At the PET-OMat-S (machine-learned potential) level, Al3Co3Ti2 in #115 (-1.5% biaxial strain in the (001) plane) shows a volume of 13 Å³ per atom.

At the r2SCAN level, SnCoAg2O4 in #7 shows a net moment of 0.0 μB per atom.

At the PBE level, NbTaNa2O6 in #146 (+1% uniaxial strain along [0001], other dimensions held) shows a mean electron mass of 0.77 electron masses.

At the PBEsol level, Y2NiO4 in #139 (remark: doubtful) shows a volume of 11 Å³ per atom.

At the PBE level, Ga3O4 in #227 shows an energy of formation of -1.6 eV per atom.

At the PBE level, Pb2SSe in Pmm2 shows a volume of 29 Å³ per atom.

At the optB88-vdW level, ZrHf4Se10 in #164 (+2.4% biaxial strain in the (0001) plane, other dimensions held) shows a mean electron mass of 0.56 electron masses.

At the PBE+U level, MnCrBa2O6 in #225 shows an energy of formation of -2.4 eV per atom.

At the PBEsol level, 19H-carborundum shows a volume of 10 Å³ per atom. When SiC (P3m1) is measured, the volume is 10.34 Å³/atom (diffraction).

According to PBE, Fe2OF3 in #63 (+0.5% biaxial strain in the (001) plane) (remark: not the ground state) has a lattice constant a of 7.109 Å, a lattice constant b of 6.672 Å, a lattice constant c of 6.146 Å, a density of 4.208 g/cm³, a mean distance to the nearest neighbour of 2.006 Å and a shortest distance from Fe to its first shell of neighbours of 1.902 Å.

According to PBE, VZr2CN2 in Immm has a net moment of 0.0 μB per atom.

According to r2SCAN, Nb5ZrCN5 in #156 (+1% uniaxial strain along [11-20]) has a volume of 11 Å³ per atom.